First-principles data

Compound  Symmetry  System  Theory  Remark  Result  lab value
InB5N6  P-62m  -  PET-OMAD-S+D3(BJ) (machine-learned potential)  without LO-TO splitting  top zone-centre optical mode 1525 1/cm  -
BAlNP  Pmc21  -  HSE06@PBE  -  calculated lowest direct band-gap energy E_dir 1.828 eV  -
M'-TaYO4  P2/c  (001) in-plane biaxial strain of +1.6%  HSE06@PBE  -  calculated band gap 6.00 eV  unstrained TaYO4 (P2/c): band gap 5.1 eV (powder, absorption edge and luminescence excitation)
Mg2BaP2  P-3m1  -  PBEsol  -  cell volume per atom 24.5 Å^3/atom  -
cubic Rb2S  -  -  PBEsol  -  unit cell dimension a 7.680 Å; crystal density 2.976 g/cm3; average nearest-neighbor distance 3.326 Å  a = 7.65 Å (antifluorite), density 2.912 g/cm³ (given as specific gravity)
SnSi5Ge6  Pm  +1.6% [100] uniaxial strain  GLLB-SC  -  harmonic average of the effective mass of holes over crystal directions 0.138 m_0  -
Ti2SnBa3O9  P4/mmm  P = 16 GPa  rigid-ion Morse (force field)  -  cell volume per atom 12.2 Å^3/atom  -
ReSSe  P-6m2  -  optB88-vdW  without LO-TO splitting  top zone-centre optical mode 354 1/cm  -
SiO2  P6222  +2% biaxial strain in the (0001) plane  HSE06@PBE  -  calculated band gap 7.30 eV  unstrained SiO2 (amorphous, fused silica): band gap 8.9 eV
NbSi5C3Ge3  P3m1  -  PBE  -  cell volume per atom 16.0 Å^3/atom  -
Ta2Nb2C3Si  R3m  -  LDA  -  E_f -0.57 eV per atom  -
Ru2RhCo  Pmm2  +3% biaxial strain in the (001) plane, other dimensions held  PBEsol  -  average nearest-neighbor distance 2.622 Å; d_min(Co–first shell) 2.613 Å; first-shell Co bond distance (max.) 2.745 Å  -